Computed values

compound, space group, case, functional, atomic volume [Å³ per atom], experiment
SnGeSi6, Pm, +1.5% [010] uniaxial strain, PET-MAD-S 1.6 (machine-learned potential), 22.3, -
CaF2-type cobalt disilicide, -, P = 3 GPa, DFT-PBE, 12.6, CoSi2 (Fm-3m) at ambient pressure: volume 12.87 Å³/atom (diffraction)
CSi7, Pm, -, GFN1-xTB (tight binding), 18.9, -
Al2BN3, P3m1, P = 8 GPa, DFT-PBEsol, 8.8, -
Ge5Si9, R3m, -0.75% [0001] uniaxial strain, Tersoff (force field), 20.8, -
TaSi4CGe4, R3m, -, DFT (r2SCAN), 19.5, -
PtPdGeSi, P21/m, -, DFT-PBE, 16.0, -
In4AlAs2Sb3, Cm, -, PET-OMat-S+D3(BJ) (machine-learned potential), 31.1, -
Fe3CoB4, Imm2, +1% [100] uniaxial strain, SCAN, 7.9, -
In5Al2N7, C2, -0.8% biaxial strain in the (001) plane, PET-OMat-S (machine-learned potential), 14.2, -
MgSn2ZnO4, Imm2, P = 3 GPa, rev-vdW-DF2, 15.6, -
iron(II) chloride (FeCl2), R-3m, -, rev-vdW-DF2, 20.4, volume 21.91 Å³/atom (diffraction)
Al4AsPS3, P-6m2, -, DFT-PBE, 19.7, -
CuGaO2, R3m, +3% biaxial strain in the (0001) plane, MACE-MPA-0 (machine-learned potential), 12.9, unstrained CuGaO2 (R-3m): volume 11.32 Å³/atom (diffraction)
MoAl3, I4/mmm, -, DFT-PBE, 15.2, MoAl3 (Cm): volume 15.11 Å³/atom (diffraction)
B2 nickel monoaluminide, -, +1% [111] uniaxial strain, DFT (LDA), 11.4, unstrained NiAl (Pm-3m): volume 11.96 Å³/atom (diffraction)